Calculated properties

BaPbSeTe (R3m) | PBEsol | electron effective mass m*: 0.20 mₑ
N (C2/m), at 2 gigapascals | PBEsol+D3 | calculated minimum direct energy gap: 7.061 eV [experimental value: N2 (Pa-3): optical gap = 8.5 eV (film, 6 K, VUV absorption)]
Cl4H2Si2 (P21/c), at 6 gigapascals | HSE06 | calculated minimum direct energy gap: 5.540 eV
AgPt3Ru4 (P2/m), keeping the Pt3AgCu4 lattice | PBEsol | mean nearest-neighbor separation: 2.615 angstrom | average Ru-site bond length (12 nearest neighbors): 2.660 angstrom
Mn4FeNi3 (Pmmm), +2% uniaxial strain along [010], other dimensions held | SevenNet-0 (machine-learned potential) | elastic strain energy: 3.393 meV/atom | σ (uniaxial, tension positive): 4.391 GPa
BaCaGeS4 (P21/m), uniaxial strain ε = -3% along [100] | r2SCAN | V/N: 25 Å³/atom
AlB4N5 (I-4), uniaxial strain ε = -1.5% along [001] | TASK | directionally averaged hole effective mass (harmonic mean): 0.597 mₑ
Ag2GeSSe2 (Cmc21), +2.4% biaxial strain in (001), no Poisson relaxation | HSE06 | calculated bandgap: 1.2 eV
1T-CCl2Sc2 | r2SCAN+D3(BJ) | C13: 10.93 GPa | C33: 48.92 GPa | C44: 11.10 GPa | ν (Hill average): 0.241
Al2S3 (I41md), keeping the Al2Se3 lattice | r2SCAN (remark: doubtful) | directionally averaged hole effective mass (harmonic mean): 1.298 mₑ
ZnIn2GeAs4 (I-42m) | SG4 | bulk elastic modulus: 61 GPa
Cl6InNa3 (R3), at 1 gigapascals | PET-OMat-S (machine-learned potential) | V/N: 25 Å³/atom
Ag2Se2Sr (C2/c), keeping the SrAg2Te2 lattice | HSE06 | calculated minimum direct energy gap: 1.233 eV | directionally averaged hole effective mass (harmonic mean): 0.501 mₑ
OSn (Pmn21), under +2.25% shear between [100] and [001] | r2SCAN+rVV10 | electron effective mass m*: 0.35 mₑ
LiH3O2 (C2/m), +0.75% biaxial strain in the (001) plane | HSE06+D3 | longest center-to-vertex distance in the O coordination polyhedron: 1.003 angstrom | perpendicular strain ε⊥ along the (001) normal: -0.763 %
MnS2 (Fmm2) | LDA | lowest Γ-point phonon frequency excluding acoustic modes (imaginary reported as negative): 253.1 cm^-1
TaSiSe2 (P63/mmc) | PBEsol | density of states N(E) averaged over approximately EF ± 0.2 eV: 0.343 states/eV per atom | G_Hill: 34.28 GPa | E_VRH: 89.21 GPa | C11: 145.4 GPa | C12: 34.48 GPa | C13: 27.24 GPa
YScO3 (Pnma), -3% uniaxial strain along [001] | LDA | calculated bandgap: 4.5 eV [experimental value: YScO3 (amorphous): band gap = 6.0 eV (film)]
NbP2 (C2/m), ε_biax = -3% in the (010) plane | SG4 | V/N: 15 Å³/atom
Co2Fe3Mn3Ni2 (P4mm) | SevenNet-l3i5 (machine-learned potential) | bulk elastic modulus: 205 GPa
C3Cl3N3 (C2/c) | HSE06+D3 | lattice constant a: 13.00 angstrom | lattice parameter b: 7.476 angstrom | cell length c: 7.765 angstrom | density ρ: 1.871 g/cm3 | mean nearest-neighbor separation: 1.448 angstrom | conventional unit cell angle β: 119.9 degrees
BeCd2Pb2Se5 (Cm) | PBEsol | directionally averaged hole effective mass (harmonic mean): 0.341 mₑ
FeLiSe2 (P63mc) | SevenNet-0 (machine-learned potential) | G_Hill: 18.71 GPa | E_VRH: 50.53 GPa | relative energy E_rel (reference: I41/amd structure): -58.14 meV/atom | ν (Hill average): 0.350 | vL (polycrystal): 3.917 km/s | shear sound speed (polycrystalline): 1.881 km/s
Al3In3PSb5 (Pmm2), keeping the In3Ga3PSb5 lattice | r2SCAN | calculated bandgap: 0.0 eV
Mo10W (C2/m) | HSE06 | calculated bandgap: 0.0 eV
NbFeSb (P63mc), on the lattice of HfFeSb | TM (remark: doubtful: the gap is so narrow that the bands may be crossed or inverted) | calculated bandgap: 0.1 eV [experimental value: unstrained NbFeSb (F-43m): band gap = 0.41 eV (room-temperature FTIR reflectance)]
As2H4Yb (I41/amd) | HSE06 | density ρ: 4.344 g/cm3 | mean nearest-neighbor separation: 1.737 angstrom | lattice constant a: 6.132 angstrom | cell length c: 13.29 angstrom | average As-site bond length (2 nearest neighbors): 1.514 angstrom
AgAu3Pb (C2/c) | r2SCAN (remark: doubtful: it relaxed to a cell whose proportions differ from the given one's by over 8%) | lowest Γ-point phonon frequency excluding acoustic modes (imaginary reported as negative): 20.68 cm^-1
B2 InPd, ε_biax = +2.4% in the (110) plane | PET-OMat-S (machine-learned potential) | V/N: 19 Å³/atom
C48H26N20 (P-1), at 1.5 gigapascals | r2SCAN+D3(BJ) | V/N: 10 Å³/atom [experimental value: C48H26N20 (P-1) at ambient pressure: volume = 10.90 Å³/atom (200 K, diffraction)]
BaMg2O7Si2 (C2/c), uniaxial strain ε = -1% along [100] | PBEsol | V/N: 13 Å³/atom [experimental value: unstrained BaMg2O7Si2 (C2/c): volume = 13.19 Å³/atom (diffraction)]
CO2 (P42/mnm), at 4 GPa | r2SCAN+D3(BJ) | V/N: 11 Å³/atom [experimental value: CO2 (Pa-3) at ambient pressure: volume = 14.82 Å³/atom (150 K, diffraction)]